When InReN2 (Imma) is calculated with r²SCAN, the theoretical electronic band gap is 0.00 eV.

We ran r²SCAN on Ba7Ta8O24 (I4/mmm) and found that its calculated density is 8.61 g/cm3, its energy relative to the most stable decomposition products is 25 meV per atom, its energy of cohesion is 6.93 eV/atom and its DOS at EF is 0.21 per eV per atom.

When CsAl2Hf4N3 (P-3) is calculated with r²SCAN+rVV10, the ΔEf is -1.18 eV/atom.

We ran r²SCAN on L21 MgNi2Sn and found that its theoretical electronic band gap is 0.00 eV.

When CsSi (P42/nmc) is calculated with r²SCAN+rVV10, the volume is 38.0 Å^3/atom. Measurements on CsSi (P-43n) find a volume of 38.53 Å³/atom (293 K, diffraction).

We ran HSE06+D3 on Ag2InGaTe4 (I-4) and found that its ΔEf is -0.30 eV/atom.

We ran r²SCAN on Ca5Sc2O8 (C2/m) and found that its B0 is 115 GPa.

When ordered Mg0.5Zn0.5Se (Pna21) is calculated with r²SCAN+rVV10, the net spin moment is 0.00 Bohr magnetons per atom.

We ran HSE06 on Ca3Sn(CN2)4 (R3m) and found that its theoretical electronic band gap is 3.24 eV.

When Sc3TiN4 (Cmmm) is calculated with r²SCAN, the calculated density is 4.59 g/cm3, the energy relative to the most stable decomposition products is 3 meV per atom, the energy of cohesion is 6.61 eV/atom and the DOS at EF is 0.18 per eV per atom.

We ran r²SCAN+rVV10 on the (10-10) facet of NaNbTe2 (P63/mmc) and found that its valence band maximum below the vacuum level is 4.42 eV.

When ordered Ge0.875Si0.125 (P-43m) is calculated with r²SCAN+rVV10, the calculated density is 5.01 g/cm3 and the energy of cohesion is 4.15 eV/atom.

We ran r²SCAN on the (1-12) facet of Cu6Mg3Zn4Al4Se16 (P1) and found that its specific surface energy is 0.47 J/m^2.

We ran r²SCAN on NiBO3 (Cmcm) and found that its largest site-resolved magnetic moment is 1.07 μ_B, its spontaneous magnetization is 0.27 T, its absolute value of the spin polarization at EF is 99 % and its energy change from FM to the most stable non-FM ordering is 33 meV per magnetic atom.

When Ta4Rh9Pt7 (Pm) is calculated with r²SCAN, the theoretical electronic band gap is 0.00 eV.

When CaCoC2 (Cmcm) is calculated with r²SCAN, the volume is 12.5 Å^3/atom.

When Mg2In4SeS7 (Cm) is calculated with r²SCAN+rVV10, the B0 is 75 GPa.

We ran r²SCAN on Li3Au28Zn18In7 (R3) and found that its net spin moment is 0.00 Bohr magnetons per atom.

When the (10-1) surface of Zr5MoN6 (C2/m) is calculated with r²SCAN (remark: on (10−1), with the saddle 0.71 eV below the gas), the activation barrier Ea for dissociative adsorption of H2O(g) calculated with the r2SCAN functional is 0.00 eV.

We ran r²SCAN on TiGa2Ge (I4/mmm) and found that its average surface energy γ_avg of the Wulff particle is 0.55 J/m^2, its area fraction of the dominant facet family in the Wulff shape is 92 %, its flatness of the equilibrium crystal shape is 1, its elongation of the Wulff shape is 1, its degree of sphericity of the equilibrium crystal habit is 0.87 and its 5 nm particle formation energy is -0.206 eV/atom.

We ran r²SCAN on the (11-20) surface of LuNi2Al3 (P6/mmm) (no spin) and found that its specific surface energy is 1.75 J/m^2.

We ran r²SCANh on Ti5OsSi12O36 (C2) and found that its volume is 11.6 Å^3/atom.

When Cs4K3Ge13 (P3m1) is calculated with r²SCAN, the volume is 41.9 Å^3/atom.

When Ag(BF4)F2 (C2/m) is calculated with r²SCAN+rVV10, the theoretical electronic band gap is 0.42 eV.

We ran the study of adsorption in HSE06 (starting from r²SCAN's structures) on the (001) surface of Zr2Si2AsTe (P4mm) and found that its ΔE_H* (HSE06) is -0.53 eV.

When the (001) facet of LiLa4Te5 (I4) is calculated with r²SCAN (remark: on the second side of (001), next to La), the activation barrier Ea for H2(ads) dissociation calculated with the r2SCAN functional is 0.99 eV, the activation barrier Ea for dissociative adsorption of H2(g) calculated with the r2SCAN functional is 0.86 eV, the energy of dissociatively adsorbed H2 with adjacent fragments, using the r²SCAN functional is 0.36 eV and the r2SCAN transition-state energy for H2 dissociation is 0.86 eV.

When the (100) surface of Li2PbTeO6 (Pnn2) is calculated with r²SCAN+rVV10, the EA (semi-local DFT) is 6.10 eV and the ionisation energy I at the semilocal level is 8.17 eV.

We ran LDA on the (10-15) facet of Ho3Er3Ta4B20 (P6/mmm) and found that its specific surface energy is 3.37 J/m^2.

When Co2WGa (Fm-3m) is calculated with r²SCAN, the ΔEf is -0.02 eV/atom.

We ran r²SCAN on the (001) facet of Ag8InAl6TcF32 (P-1) and found that its specific surface energy is 0.38 J/m^2.

We ran r²SCAN on the (0001) facet of Ca6NiCu5As6 (P-62m) (without spin polarization) and found that its specific surface energy is 1.17 J/m^2.

When the (0001) facet of Ti3Ga2N2 (P63/mmc) (slab: large) is calculated with r²SCAN, the meta-GGA (r2SCAN) adsorption energy for *H is -0.52 eV.